Calculated properties

With BEEF-vdW on rev-vdW-DF2 geometries, we obtain for an ordered monolayer of the thiol C11H25NS (R-SH → RS* + ½ H2, R = 11-aminoundecyl) on pristine Au(111) (3.92 molecules per nm², 2 per cell) (remark: this kind of calculation missed its lab check; without the metal adatoms that real thiolates bind; such changes were mostly too negative; without the herringbone reconstruction) a work function shift ΔΦ on coating of -0.93 eV.
With HSE06, we obtain for a lattice vacancy in diamond cubic Si (Fd-3m, #227) (in its lowest form at each charge) (remark: the spin is unsure) a lowest diagonal component of the elastic dipole tensor in its principal axes, for charge state -1 and a Fermi level at the valence band edge (positive if it swells the crystal) of -25.8 eV, an elastic dipole tensor, middle principal component, q = -1, EF at VBM, positive if the defect expands the lattice of -11.0 eV and an elastic dipole tensor, max. principal value (q = -1, EF at VBM, > 0 for expansion) of -4.0 eV.
Calculations on a Mg vacancy defect in rock-salt MgO (charge -1, spin 1/2, about C4v symmetry, nucleus: Mg with 6 O at 2.01 to 2.22 Å, 2.22 Å from the atom with the most spin) with PBEsol on HSE06 geometries (remark: HSE06, which gave the structure, may spread the hole too far; the isotropic part lacks core polarization) yield a ²⁵Mg Fermi contact term a_iso of 2.52 MHz and a ²⁵Mg axial hyperfine parameter b (A∥ = a + 2b) of -0.51 MHz.
Calculations on Ti on In's site with added H near the interface of amorphous HfO2 on amorphous In2O3 (3.0 Å into the amorphous In2O3 from interface 1) with HSE06 (remark: one site in one model) yield a net magnetic moment (spin only) in charge state +2 of 0.00 Bohr magnetons.
Calculations on CH3CCH3 adsorbate on NiSi2(111), Si-terminated with rev-vdW-DF2 yield a shortest interfacial C–Si bond, adsorbate C to surface Si of 1.83 Å, a shortest interfacial C–Ni bond, adsorbate C to surface Ni of 2.32 Å, a longest C-H bond length in the adsorbate of 1.11 Å and a d_C–C of the adsorbed species of 1.51 Å.
With r²SCAN, we obtain for an O atom (bonded to 1 In and 3 Zn; 3.36 Å from the defect) at an O vacancy holding one H (charge -1; as H on metal; the missing O was bonded to 4 Zn; nearest metals Zn at 1.8 Å, Zn at 1.9 Å, Zn at 2.2 Å, Zn at 2.8 Å and Zn at 3.4 Å) in amorphous In-Zn oxide (In:Zn = 1:5) (remark: not checked against measurements; a learned potential made the glass; it may ionize in a larger cell; metals trap two of the electrons, and in HSE06 such forms are almost never as stable as charge +1; without the cell's charged background, about 0.2 eV higher per unit of positive charge; with the core hole its sign may differ) an initial-state contribution to the O 1s binding energy shift from the average over O atoms in the defect-free film of 0.50 eV and an initial-state O 1s core-level binding energy shift relative to the same atom in the defect-free structure of 0.16 eV.
Calculations on a Zn atom (bonded to 4 O; 4.00 Å from the defect) at an O vacancy holding one H (charge +1; as H on metal; the missing O was bonded to 1 In, 1 Ga and 2 Zn; nearest metals Zn at 2.0 Å, Zn at 2.0 Å, In at 2.5 Å, Ga at 2.9 Å and Ga at 3.2 Å) in amorphous multicomponent oxide with In, Ga and Zn cations in a mole ratio of 3:1:2 with HSE06 on r2SCAN geometries (remark: such values missed their lab check; a learned potential made the glass) yield a ⁶⁷Zn quadrupole coupling constant (C_Q) of 30.3 MHz.
With HSE06, we obtain for Al occupying one Hf site in a monoclinic HfO2(010) stack with Mo(110) top and bottom electrodes and extra O at an areal density of 5.6 nm⁻² (5.4 Å from the electrode's outer plane at interface 1, in the monoclinic HfO2, at a site bonded to 7 O, 9.4×10¹³ per cm²) (remark: one site in one model) a formal charge state of the defect at the electrode's EF of -1 e, a defect-induced gain in Bader electrons of the electrode of -0.37, a length of the shortest bond formed by the Al atom, with O of 1.83 Å and a QTAIM atomic charge of Al of 2.58 e.
With ωB97M-V//ωB97X-D3(BJ), we obtain for the gas-phase dissociative ionization e⁻ + HfCl(OMe) → HfCl + OCH3⁺ (rearranged) + 2 e⁻ (remark: not checked against measurements; the spin-orbit correction may lower a closed shell slightly too much) a thermodynamic energy threshold E_thr at 0 K of 12.49 eV.
Calculations on the band of the bend of OH bonded to Hf and Si (mixed with the bend of OH bonded to Si; motion of the slab's own bonds; the higher in wavenumber of 2 such; 2 modes per cell) at the reacting site before the step Hf-O-H* + SiCl4 → Hf-O-SiCl3* + HCl (earlier: HfCl4 binds at O-H and loses Cl as HCl, then H2O replaces the grafted group's Cl with OH, releasing HCl (three times)) on α-cristobalite SiO2(101) with 4.9 single silanols per nm² (1.6 nm² cell) with PBEsol (remark: not checked against measurements; rough, from few k-points) yield an infrared band strength per cell, summed over the two in-plane axes of 430 km/mol.
With r²SCAN, we obtain for an O atom (bonded to 2 In and 2 Ga; 3.34 Å from the defect) at interstitial H (charge +1; as a hydroxyl; nearest metals In at 2.7 Å, In at 2.7 Å, In at 2.8 Å, In at 3.2 Å and Ga at 3.4 Å) in amorphous multicomponent oxide with In, Ga and Zn cations in a mole ratio of 2:1:1 (remark: such values missed their lab check; a learned potential made the glass) a ¹⁷O quadrupolar coupling constant C_Q of -2.51 MHz and an asymmetry ηQ of the quadrupole coupling tensor of 0.79.
Calculations on an O atom (bonded to 2 In and 1 Ga at 1.80 to 2.29 Å) in InGaZnO4 (amorphous, low density, 4.75 g/cm³) (defect-free, quenched sample 6) with r2SCAN with semicore states (remark: such values missed their lab check; a learned potential made the glass) yield a ¹⁷O quadrupolar coupling constant C_Q of -5.03 MHz.
Calculations on the gas-phase dissociation RuF2 → RuF + F with ωB97M-V//ωB97X-D3(BJ) (remark: not checked against measurements) yield a 0 K bond dissociation energy of 5.04 eV.
With transition-state theory on optB88-vdW//r2SCAN+rVV10, we obtain for the reaction [C4H9O3P]H* + HfCl4 → [C4H9O3P]HfCl3* + HCl at a full inhibitor layer of butylphosphonic acid (bound by BuPO3H2 → PC4H10O3* + ½ H2; 5.9 per nm²) on bare Mo(110) surface (1.54 nm² cell, gas at 10 Pa) (remark: not checked against measurements; from a constrained structure, not a true saddle; with estimated vibrations) a log k (base 10, k in s⁻¹) for the surface reaction from the adsorbed state at 250 °C of -31.8.
With r2SCAN+rVV10, we obtain for a free-standing (100) film of 8 cation layers cut from polar orthorhombic (Pca21) ZrO2 (polar axis c, with 2 × (O replaced by 2 F) on each face per 26 Å² cell) (remark: not checked against measurements) an average bond length d_avg of F at the surface (cation coordination number 1) of 1.90 Å, a mean q_Bader of surface F bound to 1 cation of -0.66 e, a mean bond distance from surface F to its 2 nearest-neighbor cations of 2.11 Å, a mean net Bader charge of surface F coordinated to 2 metal atoms of -0.74 e, a mean bond distance from surface O to its 3 nearest-neighbor cations of 2.13 Å and a mean net Bader charge of surface O coordinated to 3 metal atoms of -1.33 e.
With RPBE//rev-vdW-DF2, we obtain for H atom transfer from adsorbed CH3CNCH3 to the Al-terminated θ-CuAl2(001) surface, leaving CH3CNCH2* a reaction barrier measured from the adsorbed reactant of 0.92 eV.
Calculations on Gd-doped m-ZrO2 (P21/c), 6.25 cat% Gd, with 1.56% compensating O vacancies (clamped to the polar phase's (001) plane at -1% biaxial strain, in its own lowest orientation, one quasi-random Zr30Gd2O63 cell) with r2SCAN+rVV10 yield a Gd effective coordination number of 6.8, a mean bond distance of Gd to its bonded neighbours of 2.285 Å, a Zr effective coordination number of 6.5, a mean bond distance of Zr to its bonded neighbours of 2.128 Å, an O effective coordination number of 3.4 and a mean bond distance of O to its bonded neighbours of 2.134 Å.
With transition-state theory on rev-vdW-DF2//r2SCAN+rVV10, we obtain for dicarbonyl(cyclopentadienyl)cobalt adsorbed on a full inhibitor layer of bis(dimethylamino)dimethylsilane (bound by SiMe2(NMe2)2 → SiC6H17N2* + ½ H2; 1.9 per nm²) on bare Ru(0001) surface (1.57 nm² cell, gas at 10 Pa) (remark: not checked against measurements; it binds more strongly between the inhibitors; with estimated vibrations) a log10 θ_mol,eq (fractional, non-reactive) at 250 °C of -9.7.
Calculations on the aqueous equilibrium [TaF2(OH)4]⁻ + HF ⇌ [TaOF3(OH)(H2O)]⁻ + H2O with ωB97M-V/SMD//B3LYP-D4 with no outer waters (remark: not checked against measurements, and ωB97M-V/SMD's mean absolute error on binding constants is 8.1 log units) yield a common logarithm of the reaction equilibrium constant at 25 °C of 9.8 and a standard molar Gibbs energy of reaction at 25 °C of -56.1 kJ mol⁻¹.
Calculations on the gas-phase dissociative electron attachment e⁻ + nOctSH → CH2CH2CH2CH2CH2CH2SH + C2H5⁻ (parent molecule: 1-octanethiol) with PBE0-D3(BJ)//ωB97X-D3(BJ) (remark: not checked against measurements) yield a thermodynamic energy threshold E_thr at 0 K of 3.99 eV.
With ωB97X-D3(BJ), we obtain for GeH4 + CH3OH → GeH3OCH3 + H2 (gas-phase protonolysis) a ΔS‡(298 K, 1 bar) relative to separated reactants on the singlet surface of -127.8 J/(mol K) and a zero-point vibrational energy contribution to the enthalpy of activation from separated reactants along the singlet path of -5.9 kJ mol⁻¹.
With ωB97M-V//ωB97X-D3(BJ), we obtain for the gas-phase dissociation RuCl2(OH) → RuCl(OH) + Cl (remark: not checked against measurements; a ground state's spin is unsure) a 0 K bond dissociation energy of 2.58 eV.
Calculations on an O atom (neighbours Zn at 2.05 Å (which has 4 O), In at 2.14 Å (5 O), In at 2.17 Å (6 O), In at 2.27 Å (5 O); 2.54 Å from the defect) at an O vacancy (charge 0; the missing O was bonded to 3 In and 1 Zn; nearest metals In at 1.7 Å, In at 2.1 Å, Zn at 2.4 Å, In at 2.7 Å and Zn at 3.1 Å) in amorphous multicomponent oxide with In, Ga and Zn cations in a mole ratio of 4:2:3 with r²SCAN (remark: such values missed their lab check; a learned potential made the glass; it may ionize in a larger cell) yield a ¹⁷O quadrupolar coupling constant C_Q of -2.33 MHz and an asymmetry ηQ of the quadrupole coupling tensor of 0.75.
Measurements on ZrIrSi (Pnma) find a = 6.557, b = 3.942, c = 7.413 Å (orthorhombic Co2Si-type, Pnma setting, powder X-ray diffraction, on the paper's own axes). With r²SCAN, we obtain for ZrIrSi (Pnma, #62) (axes b < a < c) an a of 6.566 Å, a cell parameter along the b axis of 3.963 Å and a c-axis length of 7.396 Å.
Calculations on an O atom (neighbours Zn at 1.91 Å (which has 3 O), Ga at 1.93 Å (4 O), Zn at 1.99 Å (4 O), Zn at 2.17 Å (4 O); 2.67 Å from the defect) at an O vacancy (charge 0; the missing O was bonded to 1 Ga and 3 Zn; nearest metals Zn at 1.5 Å, Ga at 1.5 Å, Zn at 2.0 Å, Zn at 2.3 Å and Zn at 3.4 Å) in amorphous multicomponent oxide with In, Ga and Zn cations in a mole ratio of 1:3:6 (1 eV broadening, energy scale calibrated to ZnO's measured peak) with r2SCAN with a full core hole (remark: such values missed their lab check; a learned potential made the glass) yield a X-ray absorption onset E_onset at the O K edge (0.25 Mb criterion) of 532.11 eV, a center of gravity of the O K-edge absorption from 528 to 548 eV of 538.61 eV, an oxygen K-edge absorption peak energy (1st of 4 peaks) of 533.4 eV, an O K-edge NEXAFS peak energy (2nd peak out of 4) of 535.6 eV, a photon energy at the 3rd of 4 O K-edge absorption maxima of 537.2 eV and a location of the 4th of 4 maxima in the O K-edge absorption cross-section of 541.5 eV.
Calculations on polar orthorhombic (Pca21) HfO2 with La on 3.12% of the cation sites and Ta on 3.12% of the cation sites (stress-free, one quasi-random Hf30LaTaO64 cell) with r2SCAN+rVV10 yield a density ρ of 10.398 g/cm³ and an effective polar-mode frequency of 304 cm^-1.
Calculations on an inhibitor layer of imidazole (bound by imidazole + OH* → C3H3N2* + H2O) on non-crystalline HfO2 with 6.7 surface OH groups per square nanometer (1.19 nm² cell) with r2SCAN+rVV10 (remark: this method missed its lab check on layers' densities and losses; one patch of a glass that a learned potential made; the full layer is unfavourable at 200 °C and 100 Pa) yield a differential adsorption reaction energy per molecule, 2.5 → 3.3 molecules/nm² (negative = exothermic) of 0.49 eV and a differential adsorption reaction energy per molecule, 3.3 → 4.2 molecules/nm² (negative = exothermic) of 0.84 eV.
With transition-state theory on rev-vdW-DF2//r2SCAN+rVV10, we obtain for Mo(CO)6 adsorbed on a full inhibitor layer of butanoic acid (bound by nPrCOOH + NH2* → C4H7O2* + NH3; 4.3 per nm²), less one molecule per cell, on amorphous Si3N4 film surface with NH2 and NH site densities of 4.3 and 4.3 nm⁻², respectively (1.16 nm² cell) (remark: not checked against measurements; one patch of a glass that a learned potential made; the slab has a lower form; with estimated vibrations) an Arrhenius activation energy of molecular desorption at 250 °C of 0.42 eV, a log10 of the first-order rate constant for molecular desorption in s⁻¹ at 150 °C of 11.4, a log10 of the first-order rate constant for molecular desorption in s⁻¹ at 250 °C of 12.3 and a log10 of the first-order rate constant for molecular desorption in s⁻¹ at 350 °C of 13.0.
With ωB97M-V/SMD//B3LYP-D4, we obtain for the transition state in the aqueous cleavage of the Si-O bond of Si(OSiH3)2(CH3)-OSiH3 (a cluster model of a low-k organosilicate) by HCl (3 further explicit waters, etchant at 1 mol/L, its parts already together, direct path with no adduct; at this point: Si-Cl forms, Si-O breaks and 2 H transfers) a WBI of the Si–O bond to the leaving group of 0.22, a net atomic charge of the silicon centre from intrinsic atomic orbitals of 1.65 e, a charge of the departing O atom in the intrinsic atomic orbital basis of -0.86 e and a WBI(Si–Cl, forming) of 0.62.
With ωB97M-V//ωB97X-D3(BJ), we obtain for the gas-phase silylation Si(CH3)3(N(CH3)2) + Si2H6 → CH3N(CH3)Si(CH3)2SiH3 + SiH3CH3 (remark: not checked against measurements) a ΔH‡ (298 K, singlet path, vs. separated reactants) of 328.9 kJ mol⁻¹.
Calculations on Li2PdSb (F-43m, #216) with PBEsol yield an a of 6.294 Å.
Calculations on ZrO2:Ca (Pca2₁, 3.12% cation-site substitution, 1.56% of O sites vacant for charge balance) ((001) film at +3% biaxial strain, one quasi-random Zr31CaO63 cell, uniform polarization reversal with oxygen crossing the cation planes, through Pbcm) with HSE06 on r2SCAN+rVV10 geometries (remark: not checked against measurements) yield a ΔEsw (switching barrier) of 188.6 meV per formula unit.